Computed values

Crystal & Symmetry & System & experiment & Method & Remark & Highest phonon wavenumber at q = 0 (without LO–TO splitting) [cm^-1] \\
\hline
hcp Ag & P63/mmc & - & - & PBE+D3(BJ) & without LO-TO splitting & 185 \\
S2W & - & ultrathin sheet, in-plane εxx = εyy = -1% & - & DFT-PBEsol & without LO-TO splitting & 443 \\
Ba2IrO4 & I4/mmm & -1.5% uniaxial strain along [100] & - & MACE-MPA-0 (machine-learned potential) & without LO-TO splitting & 542 \\
Al2As3Ga & Imm2 & - & - & DFT-PBEsol & without LO-TO splitting & 356 \\
BaILuO2 & Cmcm & - & - & SevenNet-0 (machine-learned potential) & without LO-TO splitting & 574 \\
O8Si2TaY & I-4 & - & - & MACE-MPA-0 (machine-learned potential) & without LO-TO splitting & 823 \\
BGaN2 & P3m1 & - & - & DFT-PBEsol & without LO-TO splitting & 1050 \\
O6Pb2RuSn & I4/m & - & - & SevenNet-0 (machine-learned potential) & without LO-TO splitting & 688 \\
I3PbTl & Pm-3m & - & - & rSCAN & without LO-TO splitting & 91 \\
Al3As2Sb & P3m1 & - & - & MACE-MPA-0 (machine-learned potential) & without LO-TO splitting & 347 \\
ordered Hf0.5Zr0.5O2 & P-4m2 & - & - & DFT (r2SCAN) & without LO-TO splitting & 667 \\
FeSi-type RuSi & P213 & - & - & PET-MAD-S 1.6 (machine-learned potential) & without LO-TO splitting & 404 \\
ordered In0.5Al0.5P & P-4m2 & (001) biaxial strain, ε∥ = +1%, ε⊥ = 0 & - & DFT-PBE & without LO-TO splitting & 386 \\
AlCu & P4/mmm & -2.25% uniaxial strain along [110], other dimensions held & - & DFT-PBEsol & without LO-TO splitting & 278 \\
ordered CdS0.5Se0.5 & R3m & - & - & DFT (r2SCAN) & without LO-TO splitting & 288 \\
C & Fmmm & applied [010]–[001] shear of +1.5% & C (Fmmm): highest zone-centre phonon = 1584 cm⁻¹ (nanostructure, Raman) & rVV10 & without LO-TO splitting & 1543 \\